Computed values

PtCs$_{2}$ (P6$_{3}$/mmc, No. 194) | r2SCAN | total magnetic moment per atom 0.00 Bohr magnetons per atom
MgMnBr4 (R-3m) | r²SCAN+U+rVV10 | electron DOS mass 3.57 mₑ | minimum CB to CB+1 separation ΔE$_{min}$ around the CBM 0.85 eV | m*$_{e}$ along the lightest axis 1.03 mₑ | energy separation to the next conduction band at the CBM 0.99 eV | hole density-of-states effective mass 3.09 mₑ | smallest energy separation to the next band among states near the valence band maximum 0.00 eV
Pb$_{2}$GeTeSe$_{2}$ (P3m1, No. 156) | r2SCAN | optical permittivity ε$_{opt}$ 22.20
B8 BeTe | r²SCAN+rVV10 | flat-surface absorptance averaged over the solar spectrum 57 % | LSPR quality factor −ε′/ε″ (λ = 633 nm) 0.00 | reflectance (633 nm) 50 % | visible light transmission (VLT) at 10 nm film thickness 15 % | polarization contrast in reflectance at 633 nm 0 points
LiBH4 (F-43m) | r2SCAN | enthalpy of formation -0.31 eV atom⁻¹ [lab value: LiBH4 (Pnma): formation enthalpy -44.6 kcal/mol, or -0.322 eV/atom (single crystal, 298 K)]
Cd$_{2}$Mg$_{2}$KAs$_{3}$ (P$\bar{4}$m2, No. 115) | PBEsol | total magnetic moment per atom 0.00 Bohr magnetons per atom
Tl$_{3}$Au$_{3}$As$_{2}$ (R$\bar{3}$m, No. 166) | r²SCAN+rVV10 | volume per atom 25.1 Å3/atom
SnICl (Pnma) | optB86b-vdW | volume per atom 31.1 Å3/atom
ZrSnO3 (R-3) | vdW-DF-cx | mass per unit volume 4.98 g/cm3
A15 SnZr$_{3}$ (Pm$\bar{3}$n, No. 223) | r2SCAN | volume per atom 22.4 Å3/atom [lab value: volume 22.31 Å³/atom (diffraction)]
Ag$_{2}$YLa (Fm$\bar{3}$m, No. 225) | r2SCAN | enthalpy of formation -0.27 eV atom⁻¹
ordered Mg$_{0.8}$Zn$_{0.2}$PtGe (I$\bar{4}$m2, No. 119) | r2SCAN | width of the photon-energy range with indefinite permittivity 0.00 eV | CIELAB chroma C*$_{ab}$ 37 | lightness L* 89 | a* (+ red, − green) -6 | b* color value (+ yellow, − blue) 36 | minimum principal-axis plasma energy ħω_p,min 5.78 eV
SnAl$_{2}$Sb$_{2}$ (Pnma, No. 62), temperature: 300 | self-consistent phonons (a learned potential corrected by r²SCAN+rVV10, on DFT's structure as the potential relaxed it when warm) | lowest static phonon frequency in the supercell at 300 K (SCPH, r2SCAN-corrected potential) 16 cm⁻¹ | static frequency of the softest cell-doubling mode at 300 K (SCPH, r2SCAN-corrected potential) 16 cm⁻¹ | static frequency of the lowest-lying zone-centre optic mode at 300 K by SCPH with an interatomic potential corrected to the r2SCAN level 27 cm⁻¹ | anharmonicity score σ^A at 300 K from SCPH using an r2SCAN+rVV10-corrected MLIP 0.19 | V(300 K) from SCPH with an ML potential corrected to r²SCAN 30.49 Å3/atom | F$_{vib}$(300 K, SCPH, r2SCAN-corrected MLIP) -24.2 meV per atom
RuOs3AlSi3 (R3) | r2SCAN | enthalpy of formation -0.46 eV atom⁻¹
CdCa$_{2}$P$_{2}$ (Cmc2$_{1}$, No. 36) | r²SCAN+rVV10 | enthalpy of formation -1.09 eV atom⁻¹
AgLiI$_{2}$ (P$\bar{4}$m2, No. 115) | r²SCAN+rVV10 | mass per unit volume 4.61 g/cm3 | atomization energy per atom 2.73 eV atom⁻¹
SnInPd$_{3}$S$_{2}$ (R$\bar{3}$m, No. 166) | r2SCAN | r2SCAN resistivity of a square wire of width 8 nm at 300 K 63.2 μΩ·cm
YAG (Al$_{5}$Y$_{3}$O$_{12}$) (Ia$\bar{3}$d, No. 230) | r2SCAN | enthalpy of formation -3.58 eV atom⁻¹ [lab value: formation enthalpy -7177 kJ/mol, or -3.719 eV/atom (298 K, calorimetry)]
ZnLa$_{2}$O$_{4}$ (I4/mmm, No. 139), substitutional strontium impurity at the lanthanum site | the study of a defect (r²SCAN, against HSE06's band edges) | defect formation energy at mid-gap under the most favorable growth conditions 0.20 eV
CaSb$_{2}$ (P2$_{1}$/m, No. 11) | r2SCAN | total magnetic moment per atom 0.00 Bohr magnetons per atom
Na5LiSn2 (I-42d) | r2SCAN | volume per atom 25.9 Å3/atom
SnTlS (P$\bar{3}$m1, No. 164) | r²SCAN+rVV10 | total magnetic moment per atom 0.00 Bohr magnetons per atom
Li8SnO6 (R-3) | HSE06 | total magnetic moment per atom 0.00 Bohr magnetons per atom
AlI5 (P63/mcm) | rev-vdW-DF2 | enthalpy of formation -0.26 eV atom⁻¹
Mg4Cd2In2Te (P-3m1) | r2SCAN | width of the photon-energy range with indefinite permittivity 0.00 eV | CIELAB chroma C*$_{ab}$ 1 | lightness L* 92 | a* (+ red, − green) -1 | b* color value (+ yellow, − blue) 0.00 | minimum principal-axis plasma energy ħω_p,min 3.81 eV
CuPd$_{6}$Y$_{2}$Lu$_{7}$ (P4mm, No. 99) | r2SCAN (remark: the magnetic order is undecided) | largest site-resolved magnetic moment 0.32 Bohr magnetons | magnetic polarization J 0.03 T | absolute value of the spin polarization at E$_{F}$ 8 % | ferromagnetic stabilization energy relative to the lowest competing magnetic order -4 meV per magnetic atom
PdNa$_{2}$H$_{3}$ (Immm, No. 71) | isotropic Eliashberg theory in r²SCAN | isotropic Eliashberg T$_{c}$ (r2SCAN) 2.7 K
RuZr$_{2}$Si$_{2}$ (P4/mbm, No. 127) | r2SCAN | volume per atom 16.6 Å3/atom
InOF (Fddd, No. 70) | an independent-particle absorption spectrum (r²SCAN, shifted to HSE06's gap) | optical absorption edge taken at α = 1 μm⁻¹ 3.44 eV | independent-particle electronic dielectric constant 3.25 | Abbe number V$_{d}$ 29.1 | spread of the absorption onset energy E$_{onset}$ between polarisations 1.14 eV | calculated energy of the absorption threshold above the fundamental gap 0.32 eV
TaTlB$_{2}$O$_{6}$ (Pmn2$_{1}$, No. 31) | r2SCAN | volume per atom 13.9 Å3/atom
ZnPdMg (Pnma, No. 62) | r2SCAN | calculated energy band gap 0.00 eV
Gd$_{2}$NF$_{3}$ (P$\bar{4}$m2, No. 115) | r2SCAN | largest site-resolved magnetic moment 6.86 Bohr magnetons | magnetic polarization J 0.00 T | ferromagnetic stabilization energy relative to the lowest competing magnetic order -3 meV per magnetic atom